First-principles data

When Cs2SrSn2Se4 (C2/m) is calculated with r2SCAN+rVV10, the calculated SOC-corrected minimum direct gap is 1.05 eV.

When Rb2SnBr6 (I4/m, no. 87) is calculated with r2SCAN+rVV10, the calculated SOC-corrected minimum direct gap is 1.52 eV.

When Cs6SI2Cl2 (C2/m, no. 12) is calculated with r2SCAN+rVV10, the calculated SOC-corrected minimum direct gap is 2.08 eV.

When BiOF (Pnma) is calculated with r2SCAN+rVV10, the calculated SOC-corrected minimum direct gap is 3.45 eV. Experiment gives BiOF (P4/nmm) a band gap of 3.93 eV (powder, diffuse reflectance).

We ran r2SCAN+rVV10 on AgInSn2Se6 (C2/c, no. 15) and found that its calculated SOC-corrected minimum direct gap is 0.90 eV.

We ran r2SCAN+rVV10 on Pb2Bi2S5 (P-3m1, no. 164) and found that its calculated SOC-corrected minimum direct gap is 0.49 eV.

We ran r2SCAN+rVV10 on PbC12N4H10Cl2 (P-1, no. 2) and found that its calculated SOC-corrected minimum direct gap is 2.01 eV.

We ran r2SCAN+rVV10 on RbTl2BiBr6 (R3, no. 146) and found that its calculated SOC-corrected minimum direct gap is 2.57 eV.

We ran r2SCAN meta-GGA on K3AuH4 (Pmmn, no. 59) and found that its calculated SOC-corrected minimum direct gap is 2.58 eV.

We ran r2SCAN meta-GGA on Tl(HF)2(AsF6) (C2/m, no. 12) and found that its calculated SOC-corrected minimum direct gap is 5.85 eV.

We ran r2SCAN meta-GGA on Ba2LaPaO6 (P2_1/c, no. 14) and found that its calculated SOC-corrected minimum direct gap is 3.46 eV.

We ran r2SCAN+rVV10 on Ba2HgBiP (P2_1/m, no. 11) and found that its calculated SOC-corrected minimum direct gap is 0.27 eV.

When Tl2InGaTe4 (I-42m, no. 121) is calculated with r2SCAN+rVV10, the calculated SOC-corrected minimum direct gap is 0.65 eV. As measured, Tl2InGaTe4 (alloy, I4/mcm) has a band gap of 0.85 eV (thermal gap from resistivity and Hall carrier density).

When K3UO2F5 (I4_1/a, no. 88) is calculated with r2SCAN meta-GGA, the calculated SOC-corrected minimum direct gap is 2.71 eV.

We ran r2SCAN+rVV10 on Ba3Ag2Te4 (C2/m) and found that its calculated SOC-corrected minimum direct gap is 1.75 eV.

When NaMgIrH6 (P-43m, no. 215) is calculated with r2SCAN meta-GGA, the calculated SOC-corrected minimum direct gap is 3.96 eV.